Computed values

Formula & Space group & Case & experiment & Method & Remark & Volume [Å³ per atom] \\
\hline
Cr₂Cu₂Ba₂TeS₅ & Pm & - & - & DFT (r2SCAN) & - & 22.2 \\
Ba2PbTiO6 & Fm-3m & +1% biaxial strain in the (001) plane & - & DFT (PBEsol) & - & 14.2 \\
SnPb₇Se₈ & Fm3̄m & +0.5% biaxial strain in the (001) plane & - & DFT (r2SCAN) & - & 29.5 \\
GaAlAg₄Y₆ & C2/m & +1.6% biaxial strain in the (010) plane & - & DFT (PBEsol) & - & 23.3 \\
W2Mo2NbCrC6 & Cm & -1.2% biaxial strain in the (001) plane & - & PET-OMAD-S (machine-learned potential) & - & 10.0 \\
C₄₆H₂₆Br₆N₈O₁₂ & P1̄ & at 3 GPa & - & r2SCAN+D3(BJ) & doubtful: the cell isn't fully relaxed & 9.8 \\
Co₄Ir & C2/m & -1.6% uniaxial strain along [100] & - & DFT (PBEsol) & - & 11.1 \\
RhV₄Nb & F4̄3m & +3% uniaxial strain along [001] & - & DFT (LDA) & - & 13.6 \\
AlCrF₆ & R3̄ & - & - & DFT (PBEsol) & - & 11.3 \\
uranium diantimonide & P4/nmm & +0.5% uniaxial strain along [110] & unstrained USb2 (P4/nmm): volume = 26.59 Å³/atom (diffraction) & DFT (PBEsol) & - & 25.7 \\
K2BaIrO5 & Immm & at 4 GPa & - & DFT (r2SCAN) & - & 15.2 \\
C₁₄H₁₄N₄O₄ & P1̄ & +3% biaxial strain in the (001) plane & unstrained C14H14N4O4 (P-1): volume = 9.93 Å³/atom (298 K, diffraction) & r2SCAN+rVV10 & - & 9.2 \\
Co₄SrBaP₈ & P4/mmm & at 12 GPa & - & MACE-MPA-0 (machine-learned potential) & - & 15.4 \\
MnSnS4 & P2/m & spins ferromagnetic & - & rev-vdW-DF2 & - & 19.8 \\
ScAg5 & C2/m & -1% biaxial strain in the (010) plane & - & PET-MAD-S 1.6 (machine-learned potential) & - & 17.8 \\
LuYH₂O₂S₂ & Pm & +2.4% biaxial strain in the (001) plane & - & DFT (r2SCAN) & - & 15.5 \\
Hg₂Pb₄SeTe₅ & Cm & - & - & MACE-MPA-0 (machine-learned potential) & - & 39.2 \\
BiPbSbTe₄ & P2₁/m & - & - & rev-vdW-DF2 & - & 34.0 \\
SnMnLi₂S₄ & Pc & - & - & DFT (r2SCAN) & - & 22.1 \\
Ga5N4P & I-4m2 & +1% biaxial strain in the (001) plane & - & SevenNet-0 (machine-learned potential) & - & 13.6 \\
Ni₂Co₅Mn₃ & P3m1 & - & - & DFT (PBEsol) & - & 10.2 \\
C₁₂Cl₈N₄O₂ & C2/m & - & - & rVV10 & - & 15.5 \\
Al₂Co₃ & R3̄m & -1.6% uniaxial strain along [0001] & - & DFT (r2SCAN) & - & 12.7 \\
Ga₂In₂S₅Se & C2 & - & - & PET-OMat-S+D3(BJ) (machine-learned potential) & - & 20.7 \\
Pd₂Sr₂TeSeO₁₂ & C2 & - & - & MACE-MPA-0 (machine-learned potential) & - & 14.2 \\
GaBP2 & P3m1 & - & - & MS2 & - & 16.0 \\
tantalum phosphide & I4₁md & +0.8% uniaxial strain along [110] & - & DFT (LDA) & - & 15.3 \\
chalcopyrite AGSe & - & at 1 GPa & AgGaSe2 (I-42d) at ambient pressure: volume = 24.42 Å³/atom (diffraction) & DFT (PBEsol) & - & 23.9 \\
Al₄SrBaS₈ & C222 & -1% biaxial strain in the (100) plane & - & hybrid DFT (HSE06) & - & 24.3 \\
NbCdF₆ & Fm3̄m & - & - & MS1 & - & 18.8 \\
Nb2Ni3Co & R-3m & - & - & DFT (r2SCAN) & - & 12.6 \\
Cd₄Ag₅ & I4/mmm & - & - & PET-OMAD-S (machine-learned potential) & - & 18.0 \\